DFT results

[Boltzmann equation in the hybrid HSE06+D3] Bi2TeS2 (R3m), temperature: 300: average lattice thermal conductivity at 300 K from the Boltzmann transport equation (HSE06) = 1.98 W/(m·K), smallest principal value of the HSE06 BTE lattice thermal conductivity tensor at 300 K = 1.13 W/(m·K), max-to-min anisotropy ratio of the phonon thermal conductivity at 300 K from HSE06 BTE calculations = 2.13, HSE06-BTE average phonon linewidth normalized by frequency at 300 K = 3.73 %, proportion of lattice thermal conductivity due to interband phonon tunnelling at 300 K (Boltzmann transport, HSE06) = 8.03 %
[Boltzmann equation in the hybrid HSE06] Al2Ge2O7 (C2/c), temperature: 300: average lattice thermal conductivity at 300 K from the Boltzmann transport equation (HSE06) = 12.92 W/(m·K), smallest principal value of the HSE06 BTE lattice thermal conductivity tensor at 300 K = 12.29 W/(m·K), max-to-min anisotropy ratio of the phonon thermal conductivity at 300 K from HSE06 BTE calculations = 1.08, HSE06-BTE average phonon linewidth normalized by frequency at 300 K = 1.22 %, proportion of lattice thermal conductivity due to interband phonon tunnelling at 300 K (Boltzmann transport, HSE06) = 4.31 %
[Boltzmann equation in the hybrid HSE06] cubic EuF2, temperature: 300 (remark: without scattering by spins): average lattice thermal conductivity at 300 K from the Boltzmann transport equation (HSE06) = 5.02 W/(m·K), smallest principal value of the HSE06 BTE lattice thermal conductivity tensor at 300 K = 5.02 W/(m·K), max-to-min anisotropy ratio of the phonon thermal conductivity at 300 K from HSE06 BTE calculations = 1.00
[Boltzmann equation in the hybrid HSE06] Mg3FeO4 (C2/m), temperature: 300 (remark: without scattering by spins): average lattice thermal conductivity at 300 K from the Boltzmann transport equation (HSE06) = 18.18 W/(m·K), lowest principal lattice thermal conductivity κ_lat at T = 300 K with the HSE06 hybrid functional = 15.58 W/(m·K), max-to-min anisotropy ratio of the phonon thermal conductivity at 300 K from HSE06 BTE calculations = 1.36
[Boltzmann equation in the hybrid HSE06] NiAs-type MgTe (P6_3/mmc), temperature: 300: average lattice thermal conductivity at 300 K from the Boltzmann transport equation (HSE06) = 2.54 W/(m·K), smallest principal value of the HSE06 BTE lattice thermal conductivity tensor at 300 K = 2.17 W/(m·K), max-to-min anisotropy ratio of the phonon thermal conductivity at 300 K from HSE06 BTE calculations = 1.51, HSE06-BTE average phonon linewidth normalized by frequency at 300 K = 5.41 %, proportion of lattice thermal conductivity due to interband phonon tunnelling at 300 K (Boltzmann transport, HSE06) = 5.52 %
[Boltzmann equation in the hybrid HSE06] Ti(CO3)2 (Pa-3), temperature: 300: average lattice thermal conductivity at 300 K from the Boltzmann transport equation (HSE06) = 1.45 W/(m·K), lowest principal lattice thermal conductivity κ_lat at T = 300 K with the HSE06 hybrid functional = 1.45 W/(m·K), lattice thermal conductivity anisotropy κ_max/κ_min at 300 K (HSE06) = 1, average frequency-normalised phonon broadening at 300 K at the HSE06 level = 5.7 %, proportion of lattice thermal conductivity due to interband phonon tunnelling at 300 K (Boltzmann transport, HSE06) = 44.78 %
[Boltzmann equation in the hybrid HSE06] langasite-type Ba3Zn3(TeO6)(PO4)2, temperature: 300: average lattice thermal conductivity at 300 K from the Boltzmann transport equation (HSE06) = 1.55 W/(m·K), smallest principal value of the HSE06 BTE lattice thermal conductivity tensor at 300 K = 1.24 W/(m·K), max-to-min anisotropy ratio of the phonon thermal conductivity at 300 K from HSE06 BTE calculations = 1.74, HSE06-BTE average phonon linewidth normalized by frequency at 300 K = 4.59 %, proportion of lattice thermal conductivity due to interband phonon tunnelling at 300 K (Boltzmann transport, HSE06) = 22.29 %
[Boltzmann equation in the hybrid HSE06] CdInSbTe (R3m), temperature: 300: average lattice thermal conductivity at 300 K from the Boltzmann transport equation (HSE06) = 6.54 W/(m·K), smallest principal value of the HSE06 BTE lattice thermal conductivity tensor at 300 K = 6.19 W/(m·K), max-to-min anisotropy ratio of the phonon thermal conductivity at 300 K from HSE06 BTE calculations = 1.09, HSE06-BTE average phonon linewidth normalized by frequency at 300 K = 1.38 %, proportion of lattice thermal conductivity due to interband phonon tunnelling at 300 K (Boltzmann transport, HSE06) = 0.77 %
[Boltzmann equation in the hybrid HSE06] ZnBeO2 (Pna2_1), temperature: 300: average lattice thermal conductivity at 300 K from the Boltzmann transport equation (HSE06) = 22.69 W/(m·K), lowest principal lattice thermal conductivity κ_lat at T = 300 K with the HSE06 hybrid functional = 20.4 W/(m·K), max-to-min anisotropy ratio of the phonon thermal conductivity at 300 K from HSE06 BTE calculations = 1.17, HSE06-BTE average phonon linewidth normalized by frequency at 300 K = 0.90 %, proportion of lattice thermal conductivity due to interband phonon tunnelling at 300 K (Boltzmann transport, HSE06) = 2.00 %
[Boltzmann equation in the hybrid HSE06] AgCuIn2Te2Se2 (C2), temperature: 300: average lattice thermal conductivity at 300 K from the Boltzmann transport equation (HSE06) = 2.48 W/(m·K), smallest principal value of the HSE06 BTE lattice thermal conductivity tensor at 300 K = 2.36 W/(m·K), max-to-min anisotropy ratio of the phonon thermal conductivity at 300 K from HSE06 BTE calculations = 1.16, HSE06-BTE average phonon linewidth normalized by frequency at 300 K = 4.31 %, proportion of lattice thermal conductivity due to interband phonon tunnelling at 300 K (Boltzmann transport, HSE06) = 3.79 %
[Boltzmann equation in the hybrid HSE06] chalcopyrite CuGaTe2, temperature: 300: average lattice thermal conductivity at 300 K from the Boltzmann transport equation (HSE06) = 9.91 W/(m·K), smallest principal value of the HSE06 BTE lattice thermal conductivity tensor at 300 K = 9.73 W/(m·K), max-to-min anisotropy ratio of the phonon thermal conductivity at 300 K from HSE06 BTE calculations = 1.05, HSE06-BTE average phonon linewidth normalized by frequency at 300 K = 1.10 %, proportion of lattice thermal conductivity due to interband phonon tunnelling at 300 K (Boltzmann transport, HSE06) = 1.00 %; vs experiment: thermal conductivity 8 W/(m K) (polycrystal, 295 K, laser flash with Dulong-Petit heat capacity)
[Boltzmann equation in the hybrid HSE06+D3] Ca2CdAs2 (Cmc2_1), temperature: 300: average lattice thermal conductivity at 300 K from the Boltzmann transport equation (HSE06) = 1.67 W/(m·K), smallest principal value of the HSE06 BTE lattice thermal conductivity tensor at 300 K = 1.35 W/(m·K), max-to-min anisotropy ratio of the phonon thermal conductivity at 300 K from HSE06 BTE calculations = 1.69, HSE06-BTE average phonon linewidth normalized by frequency at 300 K = 2.90 %, proportion of lattice thermal conductivity due to interband phonon tunnelling at 300 K (Boltzmann transport, HSE06) = 11.00 %
[Boltzmann equation in the hybrid HSE06] Ga2SiTe (I-42d), temperature: 300: average lattice thermal conductivity at 300 K from the Boltzmann transport equation (HSE06) = 11.18 W/(m·K), smallest principal value of the HSE06 BTE lattice thermal conductivity tensor at 300 K = 10.17 W/(m·K), max-to-min anisotropy ratio of the phonon thermal conductivity at 300 K from HSE06 BTE calculations = 1.15, HSE06-BTE average phonon linewidth normalized by frequency at 300 K = 0.61 %, proportion of lattice thermal conductivity due to interband phonon tunnelling at 300 K (Boltzmann transport, HSE06) = 1.03 %
[Boltzmann equation in the hybrid HSE06] ceria (CeO2), temperature: 300: average lattice thermal conductivity at 300 K from the Boltzmann transport equation (HSE06) = 13.39 W/(m·K), smallest principal value of the HSE06 BTE lattice thermal conductivity tensor at 300 K = 13.39 W/(m·K), max-to-min anisotropy ratio of the phonon thermal conductivity at 300 K from HSE06 BTE calculations = 1.00, HSE06-BTE average phonon linewidth normalized by frequency at 300 K = 2.40 %, proportion of lattice thermal conductivity due to interband phonon tunnelling at 300 K (Boltzmann transport, HSE06) = 4.18 %; vs experiment: thermal conductivity 11.5 W/(m K) (ceramic, 311 K, bulk density 6.20 g/cm3, not fully dense)
[Boltzmann equation in the hybrid HSE06] ordered InAs0.25P0.75 (Amm2), temperature: 300: average lattice thermal conductivity at 300 K from the Boltzmann transport equation (HSE06) = 41.22 W/(m·K), smallest principal value of the HSE06 BTE lattice thermal conductivity tensor at 300 K = 39.28 W/(m·K), max-to-min anisotropy ratio of the phonon thermal conductivity at 300 K from HSE06 BTE calculations = 1.12, HSE06-BTE average phonon linewidth normalized by frequency at 300 K = 0.58 %, proportion of lattice thermal conductivity due to interband phonon tunnelling at 300 K (Boltzmann transport, HSE06) = 0.19 %
[Boltzmann equation in the hybrid HSE06] Ga2Te5 (I4/m), temperature: 300: average lattice thermal conductivity at 300 K from the Boltzmann transport equation (HSE06) = 2.21 W/(m·K), smallest principal value of the HSE06 BTE lattice thermal conductivity tensor at 300 K = 1.72 W/(m·K), max-to-min anisotropy ratio of the phonon thermal conductivity at 300 K from HSE06 BTE calculations = 1.87, HSE06-BTE average phonon linewidth normalized by frequency at 300 K = 1.78 %, proportion of lattice thermal conductivity due to interband phonon tunnelling at 300 K (Boltzmann transport, HSE06) = 2.95 %
[Boltzmann equation in the hybrid HSE06] ordered Mg0.4Zn0.6Se0.2S0.8 (I-4m2), temperature: 300: average lattice thermal conductivity at 300 K from the Boltzmann transport equation (HSE06) = 13.59 W/(m·K), smallest principal value of the HSE06 BTE lattice thermal conductivity tensor at 300 K = 8.97 W/(m·K), max-to-min anisotropy ratio of the phonon thermal conductivity at 300 K from HSE06 BTE calculations = 1.77, HSE06-BTE average phonon linewidth normalized by frequency at 300 K = 1.37 %
[Boltzmann equation in the hybrid HSE06] Ba2IrO5 (Pnma), temperature: 300 (remark: without scattering by spins): average lattice thermal conductivity at 300 K from the Boltzmann transport equation (HSE06) = 1.16 W/(m·K), smallest principal value of the HSE06 BTE lattice thermal conductivity tensor at 300 K = 0.71 W/(m·K), max-to-min anisotropy ratio of the phonon thermal conductivity at 300 K from HSE06 BTE calculations = 2.58
[Boltzmann equation in the hybrid HSE06] Ag2HgGeS4 (Pc), temperature: 300: average lattice thermal conductivity at 300 K from the Boltzmann transport equation (HSE06) = 0.53 W/(m·K), smallest principal value of the HSE06 BTE lattice thermal conductivity tensor at 300 K = 0.512 W/(m·K), max-to-min anisotropy ratio of the phonon thermal conductivity at 300 K from HSE06 BTE calculations = 1.08, HSE06-BTE average phonon linewidth normalized by frequency at 300 K = 6.95 %, proportion of lattice thermal conductivity due to interband phonon tunnelling at 300 K (Boltzmann transport, HSE06) = 24.61 %
[Boltzmann equation in the hybrid HSE06] Ca4MnO5 (C2/m), temperature: 300 (remark: without scattering by spins): average lattice thermal conductivity at 300 K from the Boltzmann transport equation (HSE06) = 4.58 W/(m·K), lowest principal lattice thermal conductivity κ_lat at T = 300 K with the HSE06 hybrid functional = 3.61 W/(m·K), lattice thermal conductivity anisotropy κ_max/κ_min at 300 K (HSE06) = 1.51
[Boltzmann equation in the hybrid HSE06] Zr3SnO8 (P2), temperature: 300: average lattice thermal conductivity at 300 K from the Boltzmann transport equation (HSE06) = 9.15 W/(m·K), smallest principal value of the HSE06 BTE lattice thermal conductivity tensor at 300 K = 6.86 W/(m·K), max-to-min anisotropy ratio of the phonon thermal conductivity at 300 K from HSE06 BTE calculations = 1.56, HSE06-BTE average phonon linewidth normalized by frequency at 300 K = 1.60 %, proportion of lattice thermal conductivity due to interband phonon tunnelling at 300 K (Boltzmann transport, HSE06) = 4.43 %
[Boltzmann equation in the hybrid HSE06] SrGaSbO5 (P-1), temperature: 300: average lattice thermal conductivity at 300 K from the Boltzmann transport equation (HSE06) = 5.99 W/(m·K), lowest principal lattice thermal conductivity κ_lat at T = 300 K with the HSE06 hybrid functional = 4.75 W/(m·K), max-to-min anisotropy ratio of the phonon thermal conductivity at 300 K from HSE06 BTE calculations = 1.76, HSE06-BTE average phonon linewidth normalized by frequency at 300 K = 1.87 %, proportion of lattice thermal conductivity due to interband phonon tunnelling at 300 K (Boltzmann transport, HSE06) = 6.46 %
[Boltzmann equation in the hybrid HSE06] CuIn2AsTe2 (I-4m2), temperature: 300: average lattice thermal conductivity at 300 K from the Boltzmann transport equation (HSE06) = 8.04 W/(m·K), smallest principal value of the HSE06 BTE lattice thermal conductivity tensor at 300 K = 5.93 W/(m·K), max-to-min anisotropy ratio of the phonon thermal conductivity at 300 K from HSE06 BTE calculations = 1.53, HSE06-BTE average phonon linewidth normalized by frequency at 300 K = 1.36 %
[Boltzmann equation in the hybrid HSE06] MgCr2S4 (C2/m), temperature: 300, grain: 50 (remark: without scattering by spins): average lattice thermal conductivity at 300 K from the Boltzmann transport equation (HSE06) = 10.38 W/(m·K), smallest principal value of the HSE06 BTE lattice thermal conductivity tensor at 300 K = 4.78 W/(m·K), max-to-min anisotropy ratio of the phonon thermal conductivity at 300 K from HSE06 BTE calculations = 3.24, κl,avg (HSE06, T = 300 K, grain size 50 nm) = 6 W/(m·K)
[Boltzmann equation in the hybrid HSE06] RuP4 (C222_1), temperature: 300: average lattice thermal conductivity at 300 K from the Boltzmann transport equation (HSE06) = 36.68 W/(m·K), smallest principal value of the HSE06 BTE lattice thermal conductivity tensor at 300 K = 30.84 W/(m·K), max-to-min anisotropy ratio of the phonon thermal conductivity at 300 K from HSE06 BTE calculations = 1.37, HSE06-BTE average phonon linewidth normalized by frequency at 300 K = 0.26 %, proportion of lattice thermal conductivity due to interband phonon tunnelling at 300 K (Boltzmann transport, HSE06) = 0.22 %
[Boltzmann equation in the hybrid HSE06] CaSmAlO4 (I4mm), temperature: 300: average lattice thermal conductivity at 300 K from the Boltzmann transport equation (HSE06) = 6.19 W/(m·K), smallest principal value of the HSE06 BTE lattice thermal conductivity tensor at 300 K = 5.34 W/(m·K), max-to-min anisotropy ratio of the phonon thermal conductivity at 300 K from HSE06 BTE calculations = 1.24, HSE06-BTE average phonon linewidth normalized by frequency at 300 K = 3.81 %, proportion of lattice thermal conductivity due to interband phonon tunnelling at 300 K (Boltzmann transport, HSE06) = 10.33 %
[Boltzmann equation in the hybrid HSE06] chalcopyrite AgGaS2 (I-42d), temperature: 300: average lattice thermal conductivity at 300 K from the Boltzmann transport equation (HSE06) = 1.50 W/(m·K), smallest principal value of the HSE06 BTE lattice thermal conductivity tensor at 300 K = 1.41 W/(m·K), max-to-min anisotropy ratio of the phonon thermal conductivity at 300 K from HSE06 BTE calculations = 1.10, HSE06-BTE average phonon linewidth normalized by frequency at 300 K = 3.48 %, proportion of lattice thermal conductivity due to interband phonon tunnelling at 300 K (Boltzmann transport, HSE06) = 7.53 %; vs experiment: thermal conductivity 1.4 W/(m K) (chalcopyrite)
[Boltzmann equation in the hybrid HSE06] CdGa4As4S (R3m), temperature: 300: average lattice thermal conductivity at 300 K from the Boltzmann transport equation (HSE06) = 17.00 W/(m·K), smallest principal value of the HSE06 BTE lattice thermal conductivity tensor at 300 K = 10.24 W/(m·K), max-to-min anisotropy ratio of the phonon thermal conductivity at 300 K from HSE06 BTE calculations = 1.99, HSE06-BTE average phonon linewidth normalized by frequency at 300 K = 0.68 %, proportion of lattice thermal conductivity due to interband phonon tunnelling at 300 K (Boltzmann transport, HSE06) = 0.63 %
[Boltzmann equation in the hybrid HSE06] Ba2CrNbO6 (R-3m), temperature: 300 (remark: without scattering by spins): average lattice thermal conductivity at 300 K from the Boltzmann transport equation (HSE06) = 3.27 W/(m·K), smallest principal value of the HSE06 BTE lattice thermal conductivity tensor at 300 K = 3.18 W/(m·K), max-to-min anisotropy ratio of the phonon thermal conductivity at 300 K from HSE06 BTE calculations = 1.09
[Boltzmann equation in the hybrid HSE06] BaCa2Y6O12 (P-6), temperature: 300: average lattice thermal conductivity at 300 K from the Boltzmann transport equation (HSE06) = 3.02 W/(m·K), smallest principal value of the HSE06 BTE lattice thermal conductivity tensor at 300 K = 2.02 W/(m·K), max-to-min anisotropy ratio of the phonon thermal conductivity at 300 K from HSE06 BTE calculations = 2.48, HSE06-BTE average phonon linewidth normalized by frequency at 300 K = 3.66 %, proportion of lattice thermal conductivity due to interband phonon tunnelling at 300 K (Boltzmann transport, HSE06) = 20.00 %
[Boltzmann equation in the hybrid HSE06] LiNb3O8 (P21/c), temperature: 300: average lattice thermal conductivity at 300 K from the Boltzmann transport equation (HSE06) = 2.44 W/(m·K), smallest principal value of the HSE06 BTE lattice thermal conductivity tensor at 300 K = 1.97 W/(m·K), max-to-min anisotropy ratio of the phonon thermal conductivity at 300 K from HSE06 BTE calculations = 1.56, HSE06-BTE average phonon linewidth normalized by frequency at 300 K = 4.12 %, proportion of lattice thermal conductivity due to interband phonon tunnelling at 300 K (Boltzmann transport, HSE06) = 30.15 %
[Boltzmann equation in the hybrid HSE06] MgHgZn2O4 (I-42m), temperature: 300: average lattice thermal conductivity at 300 K from the Boltzmann transport equation (HSE06) = 6.08 W/(m·K), smallest principal value of the HSE06 BTE lattice thermal conductivity tensor at 300 K = 4.66 W/(m·K), max-to-min anisotropy ratio of the phonon thermal conductivity at 300 K from HSE06 BTE calculations = 1.46, HSE06-BTE average phonon linewidth normalized by frequency at 300 K = 1.90 %, proportion of lattice thermal conductivity due to interband phonon tunnelling at 300 K (Boltzmann transport, HSE06) = 3.00 %